First-principles data

orthorhombic GaBiO4 in Cmmm, +4.5% shear strain between [100] and [001] / r2SCAN (remark: without LO-TO splitting) / top optical phonon 708 cm-1
LiBeAs in P63/mmc / PBEsol (remark: without LO-TO splitting) / top optical phonon 616 cm-1
Pt4Si3Ge in Pm, -2% uniaxial strain along [001] / r2SCAN (remark: without LO-TO splitting) / top optical phonon 407 cm-1
CuPt-ordered Ga0.5Al0.5As in R3m / r2SCAN (remark: without LO-TO splitting) / top optical phonon 364 cm-1
rhombohedral Mg2GaBiO6 in R3 / r2SCAN (remark: without LO-TO splitting) / top optical phonon 640 cm-1
rhombohedral MgPt3Se8 in R-3m / HSE06+D3(BJ) (remark: without LO-TO splitting) / top optical phonon 288 cm-1
rhombohedral Cd3Hg2STe4 in R3m / PET-OMAD-S+D3(BJ) (machine-learned potential) (remark: without LO-TO splitting) / top optical phonon 255 cm-1
D022 VAl3 in I4/mmm, +0.5% biaxial strain in the (110) plane / r2SCAN (remark: without LO-TO splitting) / top optical phonon 403 cm-1
monoclinic InGeSb in Cm, on the lattice of InGeBi / PBEsol (remark: without LO-TO splitting) / top optical phonon 98 cm-1
tetragonal Na2AgNbO4 in I-42m / HSE06 (remark: without LO-TO splitting) / top optical phonon 832 cm-1
B2 TiCo, +3% biaxial strain in the (110) plane, other dimensions held / r2SCAN (remark: without LO-TO splitting) / top optical phonon 228 cm-1
orthorhombic LiHS in Ama2, on the lattice of LiHSe / LDA (remark: without LO-TO splitting) / top optical phonon 2510 cm-1
tetragonal CaBiO2I in I4mm / PBEsol (remark: without LO-TO splitting) / top optical phonon 441 cm-1
tetragonal CaCdGe in P4/nmm / r2SCAN (remark: without LO-TO splitting) / top optical phonon 186 cm-1
Zr3VN2 in Amm2 / PET-MAD-S 1.6 (machine-learned potential) (remark: without LO-TO splitting) / top optical phonon 548 cm-1
tetragonal Y3Au2Ag in P4/mmm / PET-MAD-S 1.6 (machine-learned potential) (remark: without LO-TO splitting) / top optical phonon 158 cm-1
cubic VRh3 in Pm-3m, -1.2% uniaxial strain along [001] / PBEsol (remark: without LO-TO splitting) / top optical phonon 240 cm-1
trigonal Ga2Al2N3P in P3m1, +0.8% biaxial strain in the (0001) plane / PBEsol (remark: without LO-TO splitting) / top optical phonon 713 cm-1
monoclinic MgV2O6 in C2/m, at 16 GPa / PBEsol (remark: without LO-TO splitting) / top optical phonon 954 cm-1; vs measured: MgV2O6 (C2/m) at ambient pressure: highest zone-centre phonon = 925 cm⁻¹ (powder, Raman)
monoclinic MgWS4 in P2/c, -4.5% biaxial strain in the (100) plane / PBEsol (remark: without LO-TO splitting) / top optical phonon 455 cm-1
monoclinic RbAgSeTe2 in C2/c / PBEsol (remark: without LO-TO splitting) / top optical phonon 162 cm-1
rhombohedral Y3S2 in R-3m / PBEsol (remark: without LO-TO splitting) / top optical phonon 305 cm-1
rhombohedral Ca2ScBiO6 in R-3 / MACE-MPA-0+D3(BJ) (machine-learned potential) (remark: without LO-TO splitting) / top optical phonon 686 cm-1
3R-NbSe2 in R3m, +1% biaxial strain in the (0001) plane / r2SCAN+D3(BJ) (remark: without LO-TO splitting) / top optical phonon 279 cm-1